HSE gives Ti3WO8 (space group Immm) a volume of 10.6 Å³ per atom. GGA-PBEsol gives the Au-Pb-Bi compound AuPbBi (space group #156) a volume of 28.1 Å³ per atom. r²SCAN+D4 gives C8H7NTe2 (space group #4) a volume of 13.2 Å³ per atom. r²SCAN gives CaGe2P2 (space group R-3m) (-1.6% biaxial strain in the (0001) plane) a volume of 20.3 Å³ per atom. HSE predicts that Ta4NbC5 (space group I4/m) has a volume of 11.0 Å³ per atom. MACE-MPA-0 (machine-learned potential) gives K5PdAgO2 (potassium palladium silver oxide) (space group #123) a volume of 30.4 Å³ per atom. MACE-MPA-0 (machine-learned potential) gives rutile tin dioxide a volume of 12.5 Å³ per atom. Measurements on SnO2 (P42/mnm) find a volume of 11.91 Å³/atom (diffraction). DFT-LDA predicts that NbCr3C4 (niobium chromium carbide) (space group #221) (remark: doubtful) has a volume of 8.8 Å³ per atom. r²SCAN predicts that PbGe7SeTe7 (space group Cm) (-4.5% uniaxial strain along [100]) has a volume of 28.8 Å³ per atom. rVV10 predicts that C4H4TlI3N2 (space group P-1) (-1.5% uniaxial strain along [010]) has a volume of 20.0 Å³ per atom. MACE-MPA-0 (machine-learned potential) predicts that In5BP5Sb (space group #25) has a volume of 25.1 Å³ per atom. optB88-vdW gives the V-Ru compound VRu3 (space group #221) a volume of 13.9 Å³ per atom. r²SCAN gives the Mg-Mn-Cu-Zn compound MgMnCu4Zn2 (space group #123) (-3% biaxial strain in the (100) plane) a volume of 12.7 Å³ per atom. r²SCAN predicts that the Fe-Rh-Au compound FeRhAu (space group #129) (remark: doubtful: it relaxed to a cell whose proportions differ from the given one's by over 8%) has a volume of 14.9 Å³ per atom. r²SCAN gives LaCu2BiO2Te2 (space group #35) (Cmm2 order) a volume of 20.0 Å³ per atom. GFN1-xTB (tight binding) predicts that B4SbAs3 (space group #215) has a volume of 13.8 Å³ per atom.